Computed values

Calculations on LaFeF6 (Fm-3m) (-0.8% biaxial strain in the (110) plane) with HSE yield a magnetic moment of 0.6 μ_B/atom.

With optB88-vdW, we obtain for VCrIr3Fe3 (P-6m2) (remark: doubtful) an electronic DOS in a window of about ±0.2 eV centered on the Fermi energy of 0.992 states/eV per atom, a spin polarisation near the Fermi level of -16.14 % and a largest local spin magnetic moment μ_spin of 2.005 Bohr magnetons.

With HSE06+D3(BJ), we obtain for InGaTe3 (Cmc21) a computed band gap of 0.9 eV.

Calculations on MgPd2Ga (P4/mmm) with r²SCAN yield a lowest optical phonon frequency at Γ (imaginary shown as negative) of 112.4 1/cm.

Calculations on In3Ga2P4As (Imm2) with SevenNet-0 (machine-learned potential) yield a cell volume per atom of 25 Å3/atom.

Calculations on Pb3CdS4 (R-3m) with WC yield a computed band gap of 0.6 eV.

With LDA, we obtain for MgO (P42/mnm) a lowest optical phonon frequency at Γ (imaginary shown as negative) of 103.7 1/cm.

With optPBE-vdW, we obtain for Nb2AuC (R3m) an electronic DOS in a window of about ±0.2 eV centered on the Fermi energy of 0.707 states/eV per atom and an average Fermi velocity of 3.711 10⁵ m/s.

Calculations on LiLaPtSn (F-43m) with sX-LDA yield a computed lowest direct bandgap of 0.899 eV.

Calculations on chalcopyrite MgSiAs2 (I-42d) with PBEsol+D3(BJ) yield a cell volume per atom of 23 Å3/atom.

Calculations on TiSe2 (Fd-3m) with r²SCAN yield a lowest optical phonon frequency at Γ (imaginary shown as negative) of 35.66 1/cm.

Calculations on CdZnHg2STe3 (Amm2) (-2.4% biaxial strain in the (001) plane, other dimensions held) with GGA-PBEsol yield a computed band gap of 0.0 eV.

With HSE, we obtain for Y2RuPtZn (Imm2) an electronic DOS in a window of about ±0.2 eV centered on the Fermi energy of 0.418 states/eV per atom, a Hill shear modulus of 37.77 GPa, a Young's modulus E in the Hill approximation of 102.0 GPa, a Poisson's ratio (Voigt–Reuss–Hill average) of 0.351, a speed of sound (longitudinal, polycrystalline) of 4.303 km s⁻¹ and a transverse wave speed c_T in a polycrystalline solid of 2.063 km s⁻¹.

Calculations on Hf2Zr2As (P-3m1) with GGA-PBEsol yield a C33 of 187.4 GPa, a C44 of 39.60 GPa, a Poisson's ratio (Voigt–Reuss–Hill average) of 0.351, a speed of sound (longitudinal, polycrystalline) of 4.008 km s⁻¹, a transverse wave speed c_T in a polycrystalline solid of 1.922 km s⁻¹ and a Debye temperature from elastic constants of 231.6 K.

With r²SCAN, we obtain for Cd5S2Se2Te (R3m) a cell volume per atom of 29 Å3/atom.

With GGA-PBEsol, we obtain for BaPb2S3 (Immm) a cell volume per atom of 28 Å3/atom.

Calculations on glaserite-type K3NaMo2O8 (P-3m1) with GGA-PBEsol yield a cell volume per atom of 17 Å3/atom. Experiment gives K3NaMo2O8 (C2/c) a volume of 17.14 Å³/atom (290 K, diffraction).

With PBEsol+DMFT, we obtain for Nb2HgCl6 (C2/m) a computed band gap of 0.0 eV.

With MACE-MPA-0 (machine-learned potential), we obtain for Ba3SrZnAu (Pmm2) (remark: doubtful: the cell and its end members may not have kept one structure) a mixing enthalpy with respect to P4/mmm Sr4ZnAu and P4/mmm Ba4ZnAu of 3.063 meV per atom.

With r²SCAN, we obtain for Zn2Ga3ScO8 (R-3m) a density ρ of 5.682 g/cm³, a mean distance to the closest neighbouring atom of 1.989 angstrom, a lattice parameter a of 5.933 angstrom, a length of lattice vector c of 14.75 angstrom and an avg. NN distance at the Sc site (6 neighbors) of 2.083 angstrom.

With GGA-PBEsol, we obtain for Hf3Ru2Pd (P4/mmm) a lowest optical phonon frequency at Γ (imaginary shown as negative) of 64.72 1/cm, an ab-plane electron-phonon resistivity at 300 K of 39.19 μΩ-cm, a phonon contribution to the c-axis resistivity at 300 K of 31.98 μΩ-cm and an electron mean free path at 300 K of 4.662 nm.

Calculations on AlZr2Sn (I4/mmm) with GGA-PBEsol yield an orientation-averaged ρλ product of 10.72 10⁻¹⁶ Ω m², an in-plane ρλ product of 9.894 10⁻¹⁶ Ω m², a ρλ along the c-axis of 12.88 10⁻¹⁶ Ω m² and a Poisson's ratio (Voigt–Reuss–Hill average) of 0.377.

With HSE, we obtain for BaMgOS (P63mc) (on the lattice of BaCdOS) a computed lowest direct bandgap of 4.431 eV.

Calculations on MgYIr2Ga2 (P-3m1) with SCAN+rVV10 yield a formation energy per atom of -0.8 eV per atom.

With r²SCAN, we obtain for NaLi2BiI6 (R3) (+1.5% biaxial strain in the (0001) plane) an ε_zz (z normal to the (0001) plane) of -1.183 %.

Calculations on BiPTe2S (P2/m) with HSE06+D3(BJ) yield a cell volume per atom of 26 Å3/atom.

Calculations on Be2Mg2SeTe3 (R3m) with DD-RSH-CAM yield a computed lowest direct bandgap of 3.499 eV.

With HSE06+BSE, we obtain for low-cristobalite GaPO4 a lowest direct exciton binding energy of 1.282 eV and a n_BSE(589 nm) of 1.634. In experiments on GaPO4 (cristobalite type), the refractive index is 1.56 (at 589 nm).

With GGA-PBEsol, we obtain for ReRuRhGe (F-43m) a cell volume per atom of 14 Å3/atom.

With HSE03+SOC, we obtain for Li2AgAsS4 (I-42m) (+3% biaxial strain in the (100) plane) a computed lowest direct bandgap of 2.581 eV.

Calculations on TaPt2 (Cmcm) (-0.75% uniaxial strain along [100]) with MACE-MPA-0 (machine-learned potential) yield a cell volume per atom of 16 Å3/atom. As measured, unstrained TaPt2 (Cmcm) has a volume of 15.90 Å³/atom (diffraction).

With GGA-PBEsol, we obtain for GaAl3N4 (C2/m) (-3% biaxial strain in the (001) plane) a cell volume per atom of 8 Å3/atom.